Simulation summary

[PW91] wurtzite ZnO (P63mc): volume = 12.3 Å3/atom [experimental value: volume = 11.90 Å³/atom (298 K, diffraction)]
[PET-OMat-S+D3(BJ) (machine-learned potential)] wurtzite AlAs (P6_3mc, #186): volume = 22.8 Å3/atom [experimental value: AlAs (F-43m): volume = 22.67 Å³/atom (diffraction)]